First-principles data

triclinic lithium plutonium molybdenum oxide (Li₂PuMo₂O₁₀) (space group P1̄) | DFT-r2SCAN | average volume per atom: 15.0 Å³ per atom
Ra3In2MoO9 (space group P-3m1) | DFT-r2SCAN | average volume per atom: 14.9 Å³ per atom
orthorhombic Sc₃IrAg intermetallic (space group Cmcm) | DFT-r2SCAN | average volume per atom: 19.3 Å³ per atom
ScHf2Mn9 (space group P1) | DFT-r2SCAN | average volume per atom: 16.1 Å³ per atom
monoclinic C₆H₁₆BrN (space group P2₁) | r2SCAN+rVV10 | average volume per atom: 8.8 Å³ per atom; vs observed: volume = 9.36 Å³/atom (295 K, diffraction)
tetragonal AlSr₂HO₃ (space group I4mm) | DFT-r2SCAN | average volume per atom: 12.9 Å³ per atom
monoclinic C₁₀H₁₅NO₃ (space group P2₁) | r2SCAN+rVV10 | average volume per atom: 7.6 Å³ per atom
K2SbF6 (space group P42/mnm) | DFT-r2SCAN | average volume per atom: 19.7 Å³ per atom